Computed values

Formula	Space group	System	Method	Remark	Result	measured
Ru	Fm-3m, #225	-	optB86b-vdW	-	N(E) within ~0.4 eV of EF 1.098 states/eV per atom	-
Mg4Ag4Sb3As	P-43m	-	GGA-PBEsol	-	N(E) within ~0.4 eV of EF 0.153 states/eV per atom; GH 17.64 GPa; E_VRH 48.77 GPa; maximum zone-centre vibrational frequency of the computational cell 213.5 cm-1; formation energy referenced to the F-43m phases of MgAgSb and MgAgAs 8.379 meV atom⁻¹; Poisson's ratio from the Hill-averaged bulk and shear moduli 0.382	-
body-centered cubic Ta	-	-	GGA-PBEsol	-	N(E) within ~0.4 eV of EF 1.273 states/eV per atom; GH 68.40 GPa; E_VRH 185.1 GPa; c11 286.4 GPa; c12 170.9 GPa; c44 76.58 GPa	shear modulus 68.6 GPa (bcc), Young's modulus 186.33 GPa (0.08 mm wire), C11 267 GPa (single crystal, 300 K), C12 158 GPa (bcc, single crystal), C44 82.6 GPa (single crystal)
α-Ge	-	-	GGA-PBEsol	-	N(E) within ~0.4 eV of EF 0.039 states/eV per atom; GH 47.94 GPa; E_VRH 116.3 GPa; c11 115.0 GPa; c12 43.60 GPa; c44 58.43 GPa	shear modulus 56.4 GPa (treated as isotropic solid), Young's modulus 128 GPa, C11 128.5 GPa (cubic, 298 K), C12 47.7 GPa (300 K), C44 66.7 GPa (diamond, 298 K)
Na5Mg	P-62m, #189	-	GGA-PBEsol	-	N(E) within ~0.4 eV of EF 0.469 states/eV per atom; GH 4.65 GPa; E_VRH 12.17 GPa; maximum zone-centre vibrational frequency of the computational cell 144.1 cm-1; mixing energy relative to Na and Mg in the P63/mmc structure 61.12 meV atom⁻¹; Poisson's ratio from the Hill-averaged bulk and shear moduli 0.310	-
HfScCo4Si4	Cmmm, #65	-	DFT-LDA	-	N(E) within ~0.4 eV of EF 0.528 states/eV per atom; formation energy referenced to the I4/mmm phases of ScCo2Si2 and HfCo2Si2 -0.273 meV atom⁻¹	-
ScPb3S4	Pm-3m	-	DFT-LDA	doubtful	N(E) within ~0.4 eV of EF 0.444 states/eV per atom	-
pyrite-type CuSe2	-	-	GGA-PBE	-	N(E) within ~0.4 eV of EF 0.561 states/eV per atom	-
fcc Ir	Fm-3m	-	GGA-PBE	-	N(E) within ~0.4 eV of EF 1.001 states/eV per atom; GH 220.8 GPa; E_VRH 547.6 GPa; c11 587.1 GPa; c12 233.5 GPa; c44 256.1 GPa	shear modulus 210 GPa (fcc, 298 K, annealed), Young's modulus 515 GPa (fcc), C11 580 GPa (single crystal, 300 K), C12 242 GPa (fcc, 298 K), C44 256 GPa (single crystal, 300 K)
AlB2-type TaB2	P6/mmm, #191	-	rSCAN	doubtful	N(E) within ~0.4 eV of EF 0.302 states/eV per atom	-
Cu	Fm-3m	-	GGA-PBE	-	N(E) within ~0.4 eV of EF 0.336 states/eV per atom; GH 49.86 GPa; E_VRH 133.5 GPa; c11 172.9 GPa; c12 120.9 GPa; c44 76.96 GPa	shear modulus 44 GPa (fcc), Young's modulus 125 GPa (fcc), C11 168 GPa (single crystal, 300 K), C12 125 GPa (single crystal, 0 K), C44 75.5 GPa
cubic TaC	-	-	GGA-PBE	doubtful	N(E) within ~0.4 eV of EF 0.316 states/eV per atom	-
cubic Nb3Sn	-	-	WC	doubtful	N(E) within ~0.4 eV of EF 1.061 states/eV per atom	-
bcc Li	-	-	SCAN	-	N(E) within ~0.4 eV of EF 0.464 states/eV per atom	-
bcc In	-	-	rSCAN	-	N(E) within ~0.4 eV of EF 0.460 states/eV per atom	-
face-centered cubic Pt	-	-	r2SCAN meta-GGA	doubtful	N(E) within ~0.4 eV of EF 1.475 states/eV per atom	-
TaTiRh6	Fm-3m, #225	-	rSCAN	-	N(E) within ~0.4 eV of EF 0.656 states/eV per atom	-
Y2PS	P4/mmm, #123	-	DFT-LDA	-	N(E) within ~0.4 eV of EF 0.296 states/eV per atom	-
Mg4Ag3AuSb4	P-43m, #215	-	LAK	-	N(E) within ~0.4 eV of EF 0.107 states/eV per atom	-
CdO	Fm-3m	-	GGA-PBEsol	-	N(E) within ~0.4 eV of EF 0.300 states/eV per atom; GH 49.02 GPa; E_VRH 132.3 GPa; c11 217.2 GPa; c12 110.6 GPa; c44 46.37 GPa	-
CrMo	Pm-3m, #221	-	GGA-PBEsol	-	N(E) within ~0.4 eV of EF 0.701 states/eV per atom; GH 119.4 GPa; E_VRH 313.4 GPa; maximum zone-centre vibrational frequency of the computational cell 267.4 cm-1; mixing energy relative to Cr and Mo in the Im-3m structure 62.29 meV atom⁻¹; Poisson's ratio from the Hill-averaged bulk and shear moduli 0.312	-
α-W	-	-	DFT-LDA	-	N(E) within ~0.4 eV of EF 0.508 states/eV per atom	-
Au	Im-3m, #229	-	PW91	doubtful	N(E) within ~0.4 eV of EF 0.280 states/eV per atom	-
AlB2	P6/mmm, #191	-	revPBE	-	N(E) within ~0.4 eV of EF 0.122 states/eV per atom	-
ordered Mg0.5Zn0.5	Pmma, #51	-	r2SCAN meta-GGA	-	N(E) within ~0.4 eV of EF 0.252 states/eV per atom	-
MgPbSe2	P4/mmm	-	GGA-PBEsol	-	N(E) within ~0.4 eV of EF 0.049 states/eV per atom; GH 32.62 GPa; E_VRH 82.17 GPa; maximum zone-centre vibrational frequency of the computational cell 135.3 cm-1; formation energy referenced to the Fm-3m phases of PbSe and MgSe 121.6 meV atom⁻¹; Poisson's ratio from the Hill-averaged bulk and shear moduli 0.259	-
ZrScCo4Si4	Cmmm, #65	-	DFT-LDA	-	N(E) within ~0.4 eV of EF 0.561 states/eV per atom; GH 107.9 GPa; E_VRH 273.5 GPa; maximum zone-centre vibrational frequency of the computational cell 511.1 cm-1; Poisson's ratio from the Hill-averaged bulk and shear moduli 0.268; polycrystalline longitudinal sound velocity 7.396 km/s	-
Ta2VB6	R-3m, #166	-	revTPSS	-	N(E) within ~0.4 eV of EF 0.387 states/eV per atom	-
Y3PbS4	Pm-3m, #221	-	GGA-PBEsol	-	N(E) within ~0.4 eV of EF 0.419 states/eV per atom; GH 42.97 GPa; E_VRH 110.8 GPa; maximum zone-centre vibrational frequency of the computational cell 258.2 cm-1; formation energy referenced to the Fm-3m phases of YS and PbS 104.9 meV atom⁻¹; Poisson's ratio from the Hill-averaged bulk and shear moduli 0.289	-
TiAl	P-6m2, #187	1/1 SL	r2SCAN meta-GGA	-	N(E) within ~0.4 eV of EF 0.785 states/eV per atom; spin polarization around the Fermi energy -24.27 %; highest spin moment of any atom 0.474 μB	-
ZrTa3C4	Pm-3m, #221	-	GGA-PBE	-	N(E) within ~0.4 eV of EF 0.305 states/eV per atom	-
3C-Ag	-	-	AM05	-	N(E) within ~0.4 eV of EF 0.269 states/eV per atom	-